First-principles data

Compound, Space group, System, Functional, Remark, Result, expt.
monoclinic KTcCl3, Cc, "substitutional Se impurity at the Cl site (site 1 of 6), 1 in 24", DFT-r2SCAN, -, computed widest gap in the density of states around E_F 1.072 eV; computed HOMO-LUMO energy gap ΔE_HL 0.741 eV, -
rhombohedral Mg2GaAl3O8, R3m, "substitutional N impurity at the O site (next to 3 Al and 1 Mg), 1 in 32", HISS, doubtful, computed widest gap in the density of states around E_F 3.534 eV, -
Cu3N, Pm-3m, -, HISS, -, computed widest gap in the density of states around E_F 1.252 eV; computed HOMO-LUMO energy gap ΔE_HL 1.252 eV, "optical gap 1.92 eV (anti-ReO3, UV-vis absorption)"
orthorhombic InAlPAs, I212121, -, WC, -, computed widest gap in the density of states around E_F 1.261 eV; computed HOMO-LUMO energy gap ΔE_HL 1.261 eV, -
orthorhombic CaGeO3 perovskite, -, "substitutional Ni impurity at the Ge site, 1 in 8", r2SCAN+rVV10, doubtful, computed widest gap in the density of states around E_F 1.694 eV, -
trigonal Ba3Sc2WO9, P-3m1, -, AM05, -, computed widest gap in the density of states around E_F 2.446 eV; computed HOMO-LUMO energy gap ΔE_HL 2.446 eV, -
cubic perovskite BaSnO3, -, -, TPSS, -, computed widest gap in the density of states around E_F 1.072 eV; computed HOMO-LUMO energy gap ΔE_HL 1.072 eV, "band gap 2.99 eV (cubic perovskite, single crystal, 298 K, indirect, melt-grown, undoped, optical absorption)"
orthorhombic SrCaSn2O6, Pmn21, -, GW (G₀W₀@r2SCAN), -, computed widest gap in the density of states around E_F 4.259 eV; computed HOMO-LUMO energy gap ΔE_HL 4.259 eV, -
monoclinic Ga4PAs3, Cm, -, TASK, -, computed widest gap in the density of states around E_F 1.934 eV; computed HOMO-LUMO energy gap ΔE_HL 1.934 eV, "Ga4PAs3 (alloy, F-43m): band gap 1.72 eV (film, photoluminescence)"
Hf2Sn2S7Se, P3m1, -, TASK, -, computed widest gap in the density of states around E_F 1.515 eV; computed HOMO-LUMO energy gap ΔE_HL 1.515 eV, -
monoclinic Lu2AlNbO7, Cm, "neutral O monovacancy (site 2 of 5), 33-atom cell", DFT-HSE06, -, computed widest gap in the density of states around E_F 3.104 eV; computed HOMO-LUMO energy gap ΔE_HL 2.490 eV, -
vacancy-ordered double perovskite Cs2PtI6, -, "neutral I monovacancy, 36-atom cell", DFT-r2SCAN, -, computed widest gap in the density of states around E_F 0.399 eV; computed HOMO-LUMO energy gap ΔE_HL 0.399 eV, "undoped Cs2PtI6 (Fm-3m): optical gap 1.3 eV (powder, UV-vis-NIR with integrating sphere)"
monoclinic LuSbI6, C2, "substitutional Se impurity at the I site (site 3 of 3), 1 in 24", HSE06+D3(BJ), -, computed widest gap in the density of states around E_F 2.325 eV; total magnetization of the cell 1 μB; largest on-site spin moment 0.506 μB, -
α-Cu3V2O8, P-1, -, GW (G₀W₀@r2SCAN), -, computed widest gap in the density of states around E_F 2.252 eV; computed HOMO-LUMO energy gap ΔE_HL 2.252 eV, "band gap 2.18 eV (powder, diffuse reflectance)"
BaSnF6, Fm-3m, "neutral F vacancy, 32-atom cell", HSE06+SOC, -, computed widest gap in the density of states around E_F 3.836 eV; computed HOMO-LUMO energy gap ΔE_HL 1.944 eV; total magnetization of the cell 1 μB; largest on-site spin moment 0.408 μB; magnitude of the largest atomic orbital magnetic moment 0.003 μB, -
trigonal TiSi2C3, P3m1, -, DFT-HSE06, -, computed widest gap in the density of states around E_F 1.943 eV; computed HOMO-LUMO energy gap ΔE_HL 1.943 eV, -